Computed values

Task: estimate the r²SCAN result for ordered BeGe0.5Si0.5N2 (I-4).
Answer: mass density 4.15 g/cm³, energy relative to the most stable decomposition products 7 meV atom⁻¹ and cohesive energy 5.49 eV atom⁻¹

Task: estimate the r²SCAN result for Heusler Pd2TiAl (Fm-3m).
Answer: mass density 7.98 g/cm³, energy relative to the most stable decomposition products -28 meV atom⁻¹, cohesive energy 4.89 eV atom⁻¹ and density of states at the Fermi level 0.82 per eV per atom

Task: estimate the r²SCAN result for Ca2BeWO6 (Fm-3m).
Answer: mass density 5.85 g/cm³ and cohesive energy 6.09 eV atom⁻¹

Task: estimate the HSE06 result for B3AsO6 (Cc).
Answer: calculated electronic band gap 6.7 eV

Task: estimate the r2SCAN+rVV10 result for CuGe3SbTe (P3m1).
Answer: mean atomic volume 25 Å3/atom

Task: estimate the r²SCAN result for Sr3Pd15Bi2 (P4/mmm).
Answer: net magnetic moment μ 0.0 Bohr magnetons per atom

Q: What does r²SCAN give for CrSi11O25 (P1)?
A: The mass density is 2.12 g/cm³, the energy relative to the most stable decomposition products is 25 meV atom⁻¹ and the cohesive energy is 6.25 eV atom⁻¹.

Q: What does r²SCAN give for CsHfVO5 (Pna21)?
A: The shear modulus is 41 GPa and the modulus of elasticity is 102 GPa.

Task: estimate the r²SCAN result for La2SbS5 (Aea2).
Answer: net magnetic moment μ 0.0 Bohr magnetons per atom

Task: estimate the r2SCAN+rVV10 result for the (110) CsGaSe2-mC16 surface (C2/c).
Answer: surface formation energy 0.2 J/m2

Q: What does r²SCAN give for Ni3Si5P (Imm2)?
A: The mean atomic volume is 13 Å3/atom.

Q: What does r2SCAN+rVV10 give for ZnSnP2 (P-3m1)?
A: The net magnetic moment μ is 0.0 Bohr magnetons per atom.

Q: What does r2SCAN+rVV10 give for CaPbI4 (C2/m)?
A: The shear modulus is 8 GPa and the modulus of elasticity is 19 GPa.

Task: estimate the r2SCAN+U+rVV10 result for VF4 (C2/c).
Answer: mean atomic volume 13 Å3/atom
In the lab, VF4 (P21/c) shows a volume of 12.83 Å³/atom (diffraction).

Q: What does r²SCAN give for Ga3BN4 (P1)?
A: The mean atomic volume is 10 Å3/atom.

Task: estimate the r2SCAN+rVV10 result for ordered Mg0.5Zn0.5BeTe2 (C2221).
Answer: enthalpy of formation -0.5 eV atom⁻¹

Task: estimate the r²SCAN result for Ti4Mn4Si7 (I4/mmm).
Answer: enthalpy of formation -0.6 eV atom⁻¹

Task: estimate the r2SCAN+rVV10 result for Bi2Ge3Te6 (R-3m).
Answer: enthalpy of formation -0.1 eV atom⁻¹
Measurements on it find a formation enthalpy of -266.9 kJ/mol (powder, 298 K, EMF of concentration cells).

Q: What does r2SCAN, against HSE06's band edges give for Li(i) in ordered Hf0.25Zr0.75O2 (P-42m)?
A: The donor transition level below the conduction band minimum is 0.51 eV, the defect acceptor level above the valence band edge is 5.31 eV and the depth of the defect's deepest level from the nearer band edge is 0.51 eV.

Task: estimate the r2SCAN, against HSE06's band edges result for H(i) in Al2Ge2O7 (C2/c).
Answer: donor transition level below the conduction band minimum 1.21 eV, defect acceptor level above the valence band edge 4.41 eV, depth of the defect's deepest level from the nearer band edge 1.21 eV and formation energy of H_i⁺ at the VBM relative to H2 gas -2.29 eV

Q: What does HSE06, as a correction to r2SCAN+rVV10 give for the (001) K3Mn2H2Cl5 surface (Immm) (against: CdTe)?
A: The HSE06 ionisation potential (IP) is 4.74 eV and the depth of the HSE06 conduction band minimum below the vacuum level is 0.37 eV.

Task: estimate the HSE06 result for GaAlSiO5 (Pnma).
Answer: calculated electronic band gap 6.2 eV

Task: estimate the r²SCAN result for the (10-12) LuReC2 surface (P63/mmc).
Answer: WF 4.3 eV

Q: What does r2SCAN+rVV10 give for the (310) Hg5In2Te8 surface (I-4m2) (remark: perhaps lowered by a distortion)?
A: The surface formation energy is 0.4 J/m2.